Calculated properties

SrPdH6 (space group R-3m) (uniaxial strain ∥ [0001]: -2.25%) was studied in DFT (r2SCAN), where its lattice constant a equals 4.852 Å, its lattice constant c equals 12.05 Å, its density equals 4.057 g/cm³, its mean distance to the nearest neighbour equals 1.749 Å, its shortest distance from H to its first shell of neighbours equals 1.617 Å and its longest distance from H to its first shell of neighbours equals 1.617 Å. Within hybrid DFT (HSE06), Li2Au2SnPbO4 (space group C2) is found to have a volume of 16.0 Å³/atom. rhombohedral Sb (space group R-3m) (-3% biaxial strain in the (10-10) plane) was studied in v2-sregTM, where its density of states within about 0.2 eV of the Fermi level equals 0.086 states/eV per atom. Within hybrid DFT (HSE06), rhombohedral BiFeO3 (space group R3c) (-1% biaxial strain parallel to (10-10)) is found to have a volume of 12.4 Å³/atom. In experiments on unstrained BiFeO3 (R3c), the volume is 12.48 Å³/atom (diffraction). V2N (space group Pnnm) was studied in DFT-PBEsol, where its lowest optical phonon at the zone centre (negative if imaginary) equals 202.0 cm⁻¹. BaMn2P2 (space group P-3m1) was studied in DFT-PBEsol, where its theoretical band gap equals 0.00 eV. SrHSI (space group P63mc) was studied in DFT-PBEsol (remark: doubtful), where its hole mass (harmonic mean over directions) equals 1.671 m_e. Within DFT-PBEsol, BeZnCd4Se6 (space group Cm) (remark: doubtful) is found to have a mean electronic relative permittivity of 7.332 and a long-wavelength refractive index (mean over directions) of 2.708. NaLi2Ta3O6 (space group Cm) was studied in DFT (r2SCAN), where its mean distance from the Ta site to its 6 nearest neighbours equals 2.142 Å. Ba2CrNbS4O2 (space group I4/mmm) was studied in PBEsol+DMFT (remark: not the ground state), where its theoretical band gap equals 0.96 eV. Within hybrid DFT (HSE06), Na3VS2Se2 (space group Cmm2) is found to have a mean electron effective mass of 2.81 m_e. TlPF6 (space group R-3m) was studied in DFT (r2SCAN) (remark: doubtful: two programs disagree under PBEsol), where its lattice constant a equals 7.423 Å and its shortest distance from Tl to its first shell of neighbours equals 2.982 Å. Within vdW-DF2, Mg2HgGe (space group Fm-3m) is found to have a shear modulus (Hill average) of 14.18 GPa, a Young's modulus (Hill average) of 38.14 GPa, an elastic constant C11 of 83.44 GPa, an elastic constant C12 of 19.77 GPa, an elastic constant C44 of 7.67 GPa and a Poisson's ratio (Hill average) of 0.345. Within DFT (r2SCAN), Sn7C (space group P-43m) is found to have a bulk modulus of 53 GPa. Within hybrid DFT (HSE06), Cu3O (space group P6322) is found to have a volume of 11.4 Å³/atom. Within HISS, BaLaNi2As2 (space group P-3m1) is found to have a theoretical band gap of 0.00 eV. Within DFT-PBEsol, AgIO3 (space group R3m) (remark: doubtful: the cell is unstable against strain in DFT) is found to have an elastic constant C11 of 12.35 GPa, an elastic constant C12 of 46.07 GPa, an elastic constant C13 of 8.18 GPa, an elastic constant C33 of 37.23 GPa and an elastic constant C44 of -9.03 GPa. Within DFT (r2SCAN), TiNi2Pt2 (space group C2/m) is found to have a formation energy of -0.53 eV/atom. Within DFT-PBEsol, MgF2 (space group Fd-3m) is found to have a theoretical smallest direct gap of 6.641 eV. In experiments on MgF2 (P42/mnm), the band gap is 12.2 eV. Within DFT (r2SCAN), In3GaAl2Sb6 (space group Pmm2) is found to have a formation energy of -0.24 eV/atom. Ca3P2 (space group P-3m1) was studied in DFT-PBEsol, where its theoretical band gap equals 0.89 eV. MnAl5 (space group P-62m) (+1.5% biaxial strain in the (0001) plane, other dimensions held) was studied in DFT-PBEsol, where its energy relative to the unstrained cell equals 5.911 meV/atom and its mean in-plane stress, positive in tension equals 4.270 GPa. Within PET-OMat-S (machine-learned potential), Nb2WMoC4 (space group P3m1) is found to have a lowest optical phonon at the zone centre (negative if imaginary) of 101.0 cm⁻¹. SnPb3STe2Se (space group Pm) was studied in DFT-PBEsol, where its shear modulus (Hill average) equals 22.49 GPa, its Young's modulus (Hill average) equals 57.76 GPa, its highest zone-centre vibration of the computed cell equals 185.1 cm⁻¹, its energy of mixing from SnPb3STe3 and SnPb3SSe3 in the Pmm2 structure equals 4.446 meV/atom, its Poisson's ratio (Hill average) equals 0.284 and its longitudinal speed of sound in a polycrystal equals 3.126 km/s.